DFT (PBEsol) predicts that tetragonal Y₄MnFe₃Si₄ [P4̄m2] (on the lattice of La4MnFe3Si4) has a density of states N(E) averaged over approximately EF ± 0.4 eV of 0.961 states/eV per atom, a spin polarization near the Fermi level of -17.98 % and a highest spin moment of any atom of 2.160 Bohr magnetons.
DFT-LDA predicts that tetragonal ordered Ta₀.₅Nb₀.₅Ru₃ [P4/mmm] (-0.8% biaxial strain in the (001) plane) has a density of states N(E) averaged over approximately EF ± 0.2 eV of 1.099 states/eV per atom and an average of the two in-plane principal stresses (tension taken as positive) of -3.299 GPa.
r2SCAN meta-GGA gives tetragonal HfZrGe₂O₈ [I4̄] (-3% biaxial strain in the (001) plane, other dimensions held) an average of the two in-plane principal stresses (tension taken as positive) of -21.24 GPa.
DFT (PBE) gives CsCl-type PdMg [Pm3̄m] a density of states N(E) averaged over approximately EF ± 0.2 eV of 0.429 states/eV per atom.
MACE-MPA-0 (machine-learned potential) gives CuZr [Cm] a cell volume per atom of 17.8 Å³/atom.
DFT (PBEsol) predicts that trigonal SnGe₂Te₃ [P3m1] has an enthalpy of formation of -0.16 eV per atom.
DFT-LDA predicts that a nanosheet of ordered CdSe₀.₅S₀.₅ has a mean nearest-neighbour distance of 2.634 Å, a thickness between the outermost atoms of 3.452 Å, a lattice constant a of 5.259 Å, a cell parameter along the b axis of 5.301 Å and a mean bond length between the Cd site and its 5 nearest neighbours of 2.680 Å.
PBEsol0 gives ScInN2 [R-3m] (-0.75% uniaxial strain along [0001]) a computed band gap of 3.78 eV.
optB88-vdW predicts that trigonal In₂GaAs₂Sb [P3̄m1] (-2.4% biaxial strain in the (0001) plane) has a computed band gap of 0.00 eV.
PBE0 gives hexagonal WSTe [P6̄m2] (at 6 GPa) a computed band gap of 1.11 eV.
DFT (PBEsol) gives MnSi2O5 [C2/c] (no spin) a lattice constant a of 6.954 Å, a cell parameter along the b axis of 7.754 Å, a cell length c of 6.635 Å, a crystal density of 4.157 g/cm^3 and a mean nearest-neighbour distance of 1.684 Å. When MnSi2O5 (C2/c) is measured, a = 6.332, b = 8.161, c = 6.583 Å (single crystal, 293 K, single-crystal X-ray diffraction, on the paper's own axes).
MACE-MPA-0 (machine-learned potential) gives orthorhombic MgCdZnO₃ [Imm2] (-1.5% uniaxial strain along [100]) a cell volume per atom of 13.6 Å³/atom.
MACE-MPA-0 (machine-learned potential) gives tetragonal ordered Zr₀.₅Ti₀.₅O₂ [I4̄m2] a cell volume per atom of 13.4 Å³/atom.
DFT (PBEsol) gives tetragonal CaZnO₂ [I4₁/amd] a lattice constant a of 4.659 Å, a cell length c of 8.605 Å, a crystal density of 4.889 g/cm^3, a mean nearest-neighbour distance of 2.072 Å and a shortest Zn nearest-neighbor distance of 1.992 Å.
r2SCAN meta-GGA gives tetragonal PdPb₂ [I4/mcm] (+1% biaxial strain in the (001) plane, other dimensions held) a density of states N(E) averaged over approximately EF ± 0.2 eV of 0.489 states/eV per atom, an E_strained − E_unstrained of 2.291 meV atom⁻¹ and an average of the two in-plane principal stresses (tension taken as positive) of 1.565 GPa.
PET-OMat-S (machine-learned potential) predicts that rhombohedral Cd₅Hg₃S₄Se₄ [R3m] has an enthalpy of formation of -0.45 eV per atom.
rSCAN predicts that WMoS6 [P4/mmm] (at 4 GPa) (remark: doubtful) has a density of states N(E) averaged over approximately EF ± 0.2 eV of 0.568 states/eV per atom.
DFT (PBEsol) gives hexagonal Ba₃ZrRu₂O₉ [P6₃/mmc] (-3.6% biaxial strain in the (0001) plane) a lattice constant a of 5.552 Å, a cell length c of 14.63 Å, a crystal density of 7.225 g/cm^3, a mean nearest-neighbour distance of 2.135 Å, a minimum first-shell distance around O of 1.959 Å and a largest O–ligand distance in the first coordination shell of 2.053 Å. When unstrained Ba3ZrRu2O9 (P63/mmc) is measured, a = 5.783, c = 14.251 Å (diffraction).
DFT (PBE) gives hexagonal CaMnN₂ [P6₃/mmc] (spins alternating (0001) planes) a highest spin moment of any atom of 2.842 Bohr magnetons and an energy referenced to the solution from a ferromagnetic initial guess of -11.19 meV per Mn atom.
DFT (PBEsol) predicts that orthorhombic Na₂Mg₂CTe [Pmm2] has an enthalpy of formation of 0.09 eV per atom.
PET-OMat-S+D3(BJ) (machine-learned potential) predicts that AlH3 [R-3c] has a bulk modulus B0 of 31 GPa. As measured, AlH3 (R-3c) has a bulk modulus of 40 GPa (synchrotron powder XRD under pressure).
DFT (PBEsol) gives orthorhombic Mn₂AuAl [Pmmm] (+1.5% biaxial strain in the (001) plane) a cell volume per atom of 14.3 Å³/atom.
DFT (PBE) predicts that HfO2 [P42/nmc] (+2% biaxial strain in the (001) plane) has an E_strained − E_unstrained of 14.96 meV atom⁻¹ and an average of the two in-plane principal stresses (tension taken as positive) of 10.70 GPa.
r²SCAN+rVV10 gives rhombohedral Mn₃Ni₃Ge₂ [R3̄m] a magnetic moment of 0.99 Bohr magnetons per atom.
MACE-MPA-0 (machine-learned potential) predicts that rhombohedral Na₂HCl [R3̄m] (-1.6% biaxial strain in the (0001) plane) has an E_strained − E_unstrained of 1.780 meV atom⁻¹ and an average of the two in-plane principal stresses (tension taken as positive) of -1.004 GPa.
DFT (PBE) predicts that orthorhombic B₄NP₃ [Pmm2] has an effective mass of electrons of 0.39 mₑ.
MACE-MPA-0 (machine-learned potential) predicts that orthorhombic TiCoPtAl [Pmmm] has a cell volume per atom of 13.9 Å³/atom.
PET-MAD-S 1.6 (machine-learned potential) gives monoclinic ordered Sc₀.₈In₀.₂N [C2/m] (-1.5% uniaxial strain along [010]) an E_strained − E_unstrained of 3.059 meV atom⁻¹ and a uniaxial stress (tension positive) of -5.697 GPa.
DFT (PBE) gives Co6B2Pb5 [P-62m] a lattice constant a of 6.639 Å and a cell length c of 5.370 Å.
r2SCAN meta-GGA gives HfSc3N4 [Pm-3m] (+3% uniaxial strain along [001]) a minimum optical phonon frequency ω_min at the Γ point (imaginary modes negative) of 171.5 cm-1.
PET-OMat-S (machine-learned potential) predicts that rhombohedral ScB₄P₅ [R3m] has an enthalpy of formation of -0.35 eV per atom.
DFT (PBE) predicts that hexagonal Nb₃CN₂ [P6̄m2] (-1.5% biaxial strain in the (0001) plane) has a computed band gap of 0.00 eV.